DFT results

Within SevenNet-0 (machine-learned potential), Ga2Ni2Sn (P4/mbm) is found to have a volume of 15.0 Å3/atom.

Within PBEsol, CuRu₂ (Fm3̄m) is found to have a min. optical phonon freq. at Γ (imag. as negative) of 96.42 cm^-1.

FeMnPt₂ (I4̄m2) (-1.5% axial strain along [001] at fixed cross-section) was studied in r²SCAN+rVV10, where its mean density of states in a window of roughly ±0.2 eV centred on EF equals 0.494 states/eV per atom, its mean Fermi velocity ⟨vF⟩ equals 4.358 10⁵ m/s, its degree of spin polarisation around EF equals 42.55 % and its largest local magnetic moment (spin contribution) equals 3.887 μB.

ordered Zr₀.₅Ti₀.₅Ge (Pmma) was studied in PBEsol, where its longest Ti–X distance (X = first-shell neighbor) equals 3.115 Å.

Within PBEsol, AgAuNi₂ (Pmm2) is found to have a volume of 13.8 Å3/atom.

Within PET-MAD-S 1.6+D3(BJ) (machine-learned potential), PtS₄Sn (C2/m) (under biaxial strain of +1.5% in the (001) plane) is found to have a volume of 21.4 Å3/atom.

Within PBE+D3(BJ), ordered MoS₀.₅Se₁.₅ (P3m1) (under biaxial strain of +1.5% in the (0001) plane, other dimensions fixed) (remark: doubtful) is found to have a total (electronic + ionic) dielectric constant of 14.5.

Within HSE06@PBE, Mo2Se3Te (P3m1) (+2.4% biaxial strain in the (0001) plane, other dimensions held) is found to have a computed E_gap of 0.96 eV. When Mo2Se3Te (alloy, P63/mmc) is measured, the optical gap is 1.42 eV (1 layer, photoluminescence peak).

Within LDA, Ni (nickel) (Fm3̄m) (relaxed from fcc) is found to have a K0 of 259 GPa. In experiments on it, the bulk modulus is 177.3 GPa (soft).

Within PBEsol, CdInO₄Sc (R3m) (under biaxial strain of -3% in the (112̄0) plane, other dimensions fixed) is found to have a computed E_gap of 1.34 eV.

Within PBEsol, MnSe₂ (manganese diselenide) (Pa3̄) (under biaxial strain of +2% in the (001) plane) (remark: not the ground state) is found to have a ρ of 7.029 g/cc, a mean nearest-neighbour distance of 2.404 Å, a minimum first-shell coordination distance d_min of Se of 2.404 Å, a longest Se–X distance (X = first-shell neighbor) of 2.594 Å and an out-of-plane strain normal to (001) of -0.627 %.

Within PBE+D3(BJ), CuO₆Sn₂Zn₃ (Pmm2) (P = 6 GPa) is found to have a mean density of states in a window of roughly ±0.4 eV centred on EF of 0.175 states/eV per atom.